CaMgTe4 (P21/c) | PBE | V/N: 33 A^3/atom
ScMn6Sn6 (P6/mmm) | r2SCAN | D(E) averaged from about 0.4 eV below to about 0.4 eV above EF: 0.694 states/eV per atom | spin polarization ratio near the Fermi energy: -28.82 % | maximum site-projected spin moment: 3.151 μB; vs observed: ordered moment 2.19 μB (for Mn, 2 K, neutron diffraction)
rutile TiO2 (P42/mnm), +1.5% biaxial strain in the (001) plane | Buckingham (force field) | E_strain: 6.225 meV atom⁻¹ | average in-plane normal stress (+ tensile, − compressive): 6.430 GPa
CoNiSi4 (P4/mmm), -3% biaxial strain in the (001) plane | CHGNet 0.3.0 (machine-learned potential) | E_strain: 8.888 meV atom⁻¹ | average in-plane normal stress (+ tensile, − compressive): -3.495 GPa
trigonal MgZnSe2 (P3m1), [1-100] axis strained uniaxially by -1% | PBE | min. optical phonon freq. at Γ (imag. as negative): 52.42 1/cm | average electronic part of the relative permittivity: 5.864 | n∞ (orientational average): 2.422
tetragonal CuZnO2 (P-4m2) | MACE-MPA-0 (machine-learned potential) | ΔEf: -1.0 eV atom⁻¹
rhombohedral Ga3AlN4 (R3m) | r2SCAN | effective mass of electrons: 0.21 m_0
rhombohedral InGa2AlO6 (R3), (0001) biaxial strain, ε = -3% | PBEsol | effective mass of electrons: 0.26 m_0
MgCdSnGeO6 (R3), -1.5% biaxial strain in the (0001) plane | vdW-DF-cx | hole effective mass mh* harmonically averaged over directions: 1.830 m_0 | E_strain: 5.399 meV atom⁻¹ | average in-plane normal stress (+ tensile, − compressive): -5.181 GPa
orthorhombic MgAl3B8 (Pmmm) | PBEsol | unit cell dimension a: 3.271 Å | b-axis length: 5.225 Å | c-axis lattice parameter: 6.036 Å | calculated density: 3.086 g/cm3 | mean nearest-neighbour distance: 1.945 Å
orthorhombic tin monocarbide (Imm2) | rev-vdW-DF2 | D(E) averaged from about 0.2 eV below to about 0.2 eV above EF: 0.264 states/eV per atom
monoclinic MgZn3S4 (Pm), Pm-type order, 42% pairs of dissimilar atoms | SevenNet-l3i5+D3(BJ) (machine-learned potential) | energy difference ΔE with respect to the Pmn21 ordered configuration: 2.078 meV atom⁻¹